First-principles data

Within PBEsol, half-Heusler NiTiSi is found to have a hole mass (harmonic mean over directions) of 1.154 m_e.
ordered Mg₀.₂₅Cd₀.₂₅Zn₀.₅S (P3m1) (1 + 1 superlattice) was studied in PBEsol, where its hole mass (harmonic mean over directions) equals 0.518 m_e.
Within PBEsol, MgGeAsP (P-4) (2 + 2 superlattice) is found to have a hole mass (harmonic mean over directions) of 0.206 m_e.
ZnCdSeTe (P-4m2) (4 + 4 superlattice) was studied in PBEsol, where its hole mass (harmonic mean over directions) equals 0.161 m_e.
FeSeS (P2₁2₁2) (2 + 2 superlattice) was studied in PBEsol (remark: doubtful), where its hole mass (harmonic mean over directions) equals 2.047 m_e.
HfSiO₄ (Cmmm) was studied in PBE, where its hole mass (harmonic mean over directions) equals 1.661 m_e.
Within RPBE, ferroelectric NbLiO₃ is found to have a hole mass (harmonic mean over directions) of 1.912 m_e.
Within LDA, Sc2TaNbO8 (P2) (1 + 1 superlattice) (remark: doubtful) is found to have a hole mass (harmonic mean over directions) of 2.539 m_e.
ordered Sc₀.₅In₀.₅BN₂ (P3m1) (1 + 1 superlattice) was studied in SCAN, where its hole mass (harmonic mean over directions) equals 0.806 m_e.
Within PBE+D3(BJ), WS₂ (P6₃/mmc) is found to have a hole mass (harmonic mean over directions) of 0.632 m_e and a highest zone-centre vibration of the computed cell of 438.1 cm⁻¹. Experiment gives WS2 (single layer, P63/mmc) a hole mass of 0.4 m_e (monolayer, film, 110 K, ARPES).
Within mBJ, ordered Hf₀.₅Zr₀.₅SnO₄ (P1̄) (1 + 1 superlattice) is found to have a hole mass (harmonic mean over directions) of 2.056 m_e.
RbCsSe (P4/nmm) (1 + 1 superlattice) was studied in revPBE+D3(BJ) (remark: doubtful), where its hole mass (harmonic mean over directions) equals 2.512 m_e.